Benchmark for Ca2N (R-3m)

Volume
- calculated, vdW-DF3-opt2: 23.16 Å³/atom
- calculated, DFT (r2SCAN): 23.97 Å³/atom
- calculated, vdW-DF-cx: 23.22 Å³/atom
- calculated, r2SCAN+D4: 23.76 Å³/atom
- calculated, DFT (PBEsol): 23.2 Å³/atom
- calculated, PET-OMat-S (machine-learned potential): 23.75 Å³/atom
- calculated, LAK: 24.27 Å³/atom
- calculated, HSE06+D3(BJ): 22.56 Å³/atom
- calculated, PBE0: 24.12 Å³/atom
- calculated, BEEF-vdW: 24.26 Å³/atom
- calculated, MS2: 23.85 Å³/atom
- calculated, DFT (LDA): 22.21 Å³/atom
- calculated, r2SCAN+D3: 23.42 Å³/atom
- calculated, revPBE+D3: 22.7 Å³/atom
- measured: 24.02 Å³/atom (298 K, diffraction)

Bulk modulus
- calculated, DFT (LDA): 39.2 GPa
- calculated, DFT (PBEsol): 36.3 GPa
- calculated, HSEsol: 37.6 GPa
- calculated, optB88-vdW, Reuss's bound, as under hydrostatic pressure: 34.8 GPa
- calculated, vdW-DF3-opt2, Reuss's bound, as under hydrostatic pressure: 34.7 GPa
- calculated, optB88-vdW: 37.1 GPa
- calculated, r2SCAN+D3, Reuss's bound, as under hydrostatic pressure: 35.8 GPa
- calculated, MS2, Reuss's bound, as under hydrostatic pressure: 33.7 GPa
- calculated, DFT (PBE): 34.5 GPa
- calculated, rev-vdW-DF2: 36.7 GPa
- calculated, DFT (r2SCAN): 36.6 GPa
- calculated, HSEsol, Reuss's bound, as under hydrostatic pressure: 34.8 GPa
- calculated, BEEF-vdW, Reuss's bound, as under hydrostatic pressure: 32.4 GPa
- calculated, PBE0: 36.4 GPa
- measured: 45 GPa (synchrotron powder XRD in a diamond-anvil cell at room temperature)

Plasma energy
- calculated, r2SCAN+rVV10: 2.82 eV
- calculated, DFT (PBEsol): 2.69 eV
- calculated, revPBE: 2.745 eV
- calculated, DFT (PBE): 2.652 eV
- calculated, PBE+D3(BJ): 2.666 eV
- calculated, DFT (r2SCAN): 2.82 eV
- calculated, r2SCAN+rVV10, from the optical spectrum: 2.82 eV
- calculated, WC: 2.771 eV
- calculated, r2SCAN, from the optical spectrum: 2.82 eV
- calculated, DFT (LDA): 2.748 eV
- calculated, r2SCAN+rVV10, from the Fermi surface: 2.82 eV
- measured: 2.78 eV (Drude-Lorentz fit to reflectivity)